When monoclinic LaAlSe₂ (Cm) (at 3 GPa) is calculated with HSE, the onset of strong absorption (10 per μm) is 1.671 eV, the reflectance at 589 nm is 36.12 %, the refractive index at 589 nm is 3.836, the extinction coefficient at 589 nm is 0.797, the refractive index at 193 nm is 2.458 and the extinction coefficient at 193 nm is 2.189.
When hexagonal CuAlSe₂ (copper aluminium diselenide) (P6₃/mmc) is calculated with MN15-L, the onset of strong absorption (10 per μm) is 2.743 eV, the reflectance at 589 nm is 24.57 %, the refractive index at 589 nm is 2.965, the extinction coefficient at 589 nm is 0.037, the refractive index at 193 nm is 2.738 and the extinction coefficient at 193 nm is 1.829. Measurements on CuAlSe2 (chalcopyrite, I-42d) find a refractive index of 2.6.
We ran r2SCAN+D3(BJ) on monoclinic Pd₂SnS₆ (C2/m) and found that its onset of strong absorption (10 per μm) is 1.238 eV, its reflectance at 589 nm is 50.21 %, its refractive index at 589 nm is 4.192, its extinction coefficient at 589 nm is 2.592, its refractive index at 193 nm is 2.016 and its extinction coefficient at 193 nm is 1.217.
We ran TPSS on tetragonal VNbO₅ (P4/nmm) and found that its onset of strong absorption (10 per μm) is 2.904 eV, its reflectance at 589 nm is 20.45 %, its refractive index at 589 nm is 2.651, its extinction coefficient at 589 nm is 0.015, its refractive index at 193 nm is 2.145 and its extinction coefficient at 193 nm is 1.086.
When Ruddlesden-Popper barium orthostannate (at 3 GPa) is calculated with GGA-PBEsol, the onset of strong absorption (10 per μm) is 4.218 eV, the reflectance at 589 nm is 14.13 %, the refractive index at 589 nm is 2.205, the extinction coefficient at 589 nm is 0.000, the refractive index at 193 nm is 2.376 and the extinction coefficient at 193 nm is 1.007.
We ran HSE on orthorhombic In₄GaB₂P₇ (Imm2) (+3% biaxial strain in the (010) plane) and found that its onset of strong absorption (10 per μm) is 2.617 eV, its reflectance at 589 nm is 31.84 %, its refractive index at 589 nm is 3.582, its extinction coefficient at 589 nm is 0.161, its refractive index at 193 nm is 1.802 and its extinction coefficient at 193 nm is 2.809.
When tetragonal LiBSe₂ (I4̄2d) is calculated with evGW0@PBEsol, the onset of strong absorption (10 per μm) is 4.840 eV, the reflectance at 589 nm is 17.92 %, the refractive index at 589 nm is 2.468, the extinction coefficient at 589 nm is 0.000, the refractive index at 193 nm is 3.200 and the extinction coefficient at 193 nm is 1.748.
We ran DD-RSH-CAM on β-PbO (Pbcm) (-1% uniaxial strain along [010]) and found that its onset of strong absorption (10 per μm) is 3.809 eV, its reflectance at 589 nm is 18.73 %, its refractive index at 589 nm is 2.526, its extinction coefficient at 589 nm is 0.000, its refractive index at 193 nm is 1.990 and its extinction coefficient at 193 nm is 1.655. Experiment gives unstrained PbO (massicot, Pbcm) a refractive index of 2.61 (at 589 nm).
We ran HSE on monoclinic Cu₂SO₃ (P2₁/c) (-0.8% biaxial strain in the (010) plane) and found that its onset of strong absorption (10 per μm) is 3.629 eV, its reflectance at 589 nm is 13.94 %, its refractive index at 589 nm is 2.191, its extinction coefficient at 589 nm is 0.000, its refractive index at 193 nm is 1.930 and its extinction coefficient at 193 nm is 0.898.
When trigonal MgAl₂SnO₆ (P3̄m1) (at 4.5 GPa) is calculated with r2SCANh, the onset of strong absorption (10 per μm) is 6.343 eV, the reflectance at 589 nm is 7.948 %, the refractive index at 589 nm is 1.783, the extinction coefficient at 589 nm is 0.048, the refractive index at 193 nm is 1.957 and the extinction coefficient at 193 nm is 0.164.
We ran GGA-PBEsol on orthorhombic ordered Mg₀.₅Cd₀.₅Te (Amm2) (+2% uniaxial strain along [010]) and found that its onset of strong absorption (10 per μm) is 2.438 eV, its reflectance at 589 nm is 27.46 %, its refractive index at 589 nm is 3.187, its extinction coefficient at 589 nm is 0.207, its refractive index at 193 nm is 1.137 and its extinction coefficient at 193 nm is 2.411.
When CsSrBr3 (P4/mbm) is calculated with HSE, the onset of strong absorption (10 per μm) is 6.604 eV, the reflectance at 589 nm is 6.404 %, the refractive index at 589 nm is 1.678, the extinction coefficient at 589 nm is 0.000, the refractive index at 193 nm is 2.175 and the extinction coefficient at 193 nm is 0.112.
When tetragonal AgBGeO₄ (I4̄) is calculated with HSE, the onset of strong absorption (10 per μm) is 6.173 eV, the reflectance at 589 nm is 6.741 %, the refractive index at 589 nm is 1.701, the extinction coefficient at 589 nm is 0.000, the refractive index at 193 nm is 1.936 and the extinction coefficient at 193 nm is 0.174.
When orthorhombic AgH₂OCl (Pmma) (+1% biaxial strain in the (001) plane) is calculated with GGA-PBEsol, the onset of strong absorption (10 per μm) is 3.766 eV, the reflectance at 589 nm is 12.02 %, the refractive index at 589 nm is 2.061, the extinction coefficient at 589 nm is 0.017, the refractive index at 193 nm is 1.936 and the extinction coefficient at 193 nm is 0.673.
We ran GGA-PBEsol on monoclinic PbSnMgTe₃ (C2/c) (C2 order with 71% unlike pairs) (remark: doubtful: a label or description may not fit the structure that was computed) and found that its onset of strong absorption (10 per μm) is 1.023 eV, its reflectance at 589 nm is 60.80 %, its refractive index at 589 nm is 4.959, its extinction coefficient at 589 nm is 3.885, its refractive index at 193 nm is 1.143 and its extinction coefficient at 193 nm is 2.182.
When tetragonal Ca₃Ga₂O₆ (I4/mmm) (-1% uniaxial strain along [100]) is calculated with r²SCAN, the onset of strong absorption (10 per μm) is 4.999 eV, the reflectance at 589 nm is 10.75 %, the refractive index at 589 nm is 1.976, the extinction coefficient at 589 nm is 0.000, the refractive index at 193 nm is 2.367 and the extinction coefficient at 193 nm is 0.513.
We ran r²SCAN on Na2Se5 (C2/m) (+1.5% shear strain between [001] and [010]) and found that its onset of strong absorption (10 per μm) is 1.525 eV, its reflectance at 589 nm is 44.28 %, its refractive index at 589 nm is 4.216, its extinction coefficient at 589 nm is 1.749, its refractive index at 193 nm is 1.639 and its extinction coefficient at 193 nm is 1.129.
When InGaB2N4 (P3m1) is calculated with GW (G0W0 from r2SCAN), the onset of strong absorption (10 per μm) is 4.132 eV, the reflectance at 589 nm is 18.75 %, the refractive index at 589 nm is 2.511, the extinction coefficient at 589 nm is 0.185, the refractive index at 193 nm is 2.597 and the extinction coefficient at 193 nm is 0.597.
We ran r²SCAN on monoclinic Ca₂Si₃O₈ (C2/m) (+1% biaxial strain in the (001) plane) and found that its onset of strong absorption (10 per μm) is 6.751 eV, its reflectance at 589 nm is 7.704 %, its refractive index at 589 nm is 1.768, its extinction coefficient at 589 nm is 0.000, its refractive index at 193 nm is 2.055 and its extinction coefficient at 193 nm is 0.104.
We ran rSCAN on orthorhombic ordered MgSe₀.₅S₀.₅ (Pmc2₁) and found that its onset of strong absorption (10 per μm) is 4.882 eV, its reflectance at 589 nm is 13.32 %, its refractive index at 589 nm is 2.149, its extinction coefficient at 589 nm is 0.000, its refractive index at 193 nm is 2.534 and its extinction coefficient at 193 nm is 1.772.
We ran GGA-PBEsol on alpha-PbO2-type stannic oxide (-4.5% biaxial strain in the (100) plane, other dimensions held) and found that its onset of strong absorption (10 per μm) is 4.028 eV, its reflectance at 589 nm is 14.14 %, its refractive index at 589 nm is 2.205, its extinction coefficient at 589 nm is 0.012, its refractive index at 193 nm is 2.392 and its extinction coefficient at 193 nm is 0.640. Experimentally, unstrained SnO2 (P42/mnm) has a refractive index of 2 (at 589 nm).
We ran MS-PBEl on monoclinic H₄CuO₂F₂ (C2/m) and found that its onset of strong absorption (10 per μm) is 5.058 eV, its reflectance at 589 nm is 5.004 %, its refractive index at 589 nm is 1.576, its extinction coefficient at 589 nm is 0.025, its refractive index at 193 nm is 1.463 and its extinction coefficient at 193 nm is 0.113. When it is measured, the refractive index is 1.502 (powder, at 589 nm, least principal value, grain immersion).
When tetragonal ZnLuAlSe₄ (I4̄) is calculated with GGA-PBEsol, the onset of strong absorption (10 per μm) is 3.089 eV, the reflectance at 589 nm is 23.87 %, the refractive index at 589 nm is 2.911, the extinction coefficient at 589 nm is 0.000, the refractive index at 193 nm is 1.965 and the extinction coefficient at 193 nm is 1.826.
When K2NiF4-type calcium orthogermanate (+1.5% biaxial strain in the (100) plane, other dimensions held) is calculated with GGA-PBEsol, the onset of strong absorption (10 per μm) is 4.411 eV, the reflectance at 589 nm is 12.50 %, the refractive index at 589 nm is 2.094, the extinction coefficient at 589 nm is 0.000, the refractive index at 193 nm is 2.362 and the extinction coefficient at 193 nm is 0.968.